Calculated properties

Ga3 Rh1 Si2 Y3 in P31m, #157 was studied in r2SCAN meta-GGA, where its cell parameter a equals 6.868 Å and its unit-cell edge length c equals 4.200 Å.
paratellurite (TeO2) was studied in DFT (PBEsol), where its cell parameter a equals 4.837 Å, its unit-cell edge length c equals 7.468 Å, its density ρ equals 6.068 g/cm³, its mean nearest-neighbor separation equals 1.911 Å and its shortest interatomic contact equals 1.911 Å. In experiments on it, a = 4.811, c = 7.613 Å (powder X-ray diffraction) and the density is 6 g/cm³ (α (paratellurite), single crystal).
Ir4Rh in R-3m was studied in r2SCAN meta-GGA, where its cell parameter a equals 2.712 Å and its unit-cell edge length c equals 33.21 Å.
Within r²SCAN+D3(BJ), Cl_{Se} (site 2 of 7) in ordered HfSe1.75Te0.25 in P3m1, #156 (14.3% Cl) is found to have a cell parameter a of 3.735 Å, a unit-cell edge length c of 25.01 Å, an average nearest-neighbor distance at the 3-coordinate dopant site of 2.646 Å and a lattice volume change on a per-atom basis of -2.215 %.